CsCrTe2 (#160), biaxially strained by +1% in the (0001) plane / LDA / theoretical band gap: 0.62 eV
C2N2Se2 (#19) / rev-vdW-DF2 / volume: 20.3 Å³/atom; vs experimental value: volume 21.17 Å³/atom (125 K, diffraction)
Li4Sr4As3P (#6), pressurized to 1 GPa / HSE06 / mean electron mass: 0.45 m_e
TaMoAsSb (#44) / PET-OMAD-S (machine-learned potential) / energy of formation: -0.12 eV/atom
Mg3Cd2HgTe6 (Cm) / r2SCAN / hole mass (harmonic mean over directions): 0.346 m_e
GaAlPSb (#156) / r2SCAN / lattice constant a: 4.101 Å / lattice constant c: 6.790 Å / density: 4.188 g/cm³ / mean distance to the nearest neighbour: 2.453 Å / shortest distance from Ga to its first shell of neighbours: 2.474 Å / longest distance from Ga to its first shell of neighbours: 2.649 Å
Cr2HfTaC2N2 (C2/m) / SevenNet-0 (machine-learned potential) / energy of formation: -0.63 eV/atom
GdPd2Si2 (#139), ε_[001] = -4.5%, uniaxial / PBEsol+U / theoretical band gap: 0.00 eV
CdZn5STe3Se2 (#6), cell parameters taken from MgZn5STe3Se2 / PBEsol / hole mass (harmonic mean over directions): 0.221 m_e
Cd5S3Te2 (#44), biaxially strained by +1.5% in the (010) plane / PBEsol / volume: 28.6 Å³/atom
Ca2LiZn3Al4 (#115) / MACE-MPA-0 (machine-learned potential) (remark: without LO-TO splitting) / top optical phonon: 378 cm-1
BaTl2Se2O8 (#166) / PBEsol (remark: without LO-TO splitting) / top optical phonon: 830 cm-1